crystal; symmetry; system; theory; remark; result; measured
Pt3Se4Te4V; P3m1; ↑↓↑↓ spin stacking of (0001) planes; HSE06+D3(BJ); doubtful: it includes the strain energy of another functional's geometry; energy relative to the solution obtained from ferromagnetic initial spins -5.76 meV per V atom; -
wurtz-stannite Cu2MgS4Si; -; -; DFT (PBEsol); -; average volume per atom 18.3 Å^3/atom; volume 18.83 Å³/atom (293 K, diffraction)
CaMg6La; P-6m2; -; r2SCAN meta-GGA; -; heat of formation -0.06 eV/atom; -
GeIn2Zr5; I4/mmm; -; TM; -; electronic DOS in a window of about ±0.2 eV centered on the Fermi energy 0.850 states/eV per atom; -
Cd7Se5Te2; R3m; -; MACE-MPA-0 (machine-learned potential); -; heat of formation -0.58 eV/atom; -
Ag2UF8; I4/mmm; -; DFT (PBEsol); -; average volume per atom 15.9 Å^3/atom; -
magnesium metagermanate ilmenite; -; -1% uniaxial strain parallel to [1-100]; DFT (PBEsol); doubtful; harmonic average of the effective mass of holes over crystal directions 1.685 m_0; -
Ge3Ni6Sc4Sn; Pm; -; r2SCAN meta-GGA; -; "shortest Sc nearest-neighbour distance 2.477 angstrom; longest Sc–X distance (X = first-shell neighbor) 3.126 angstrom"; -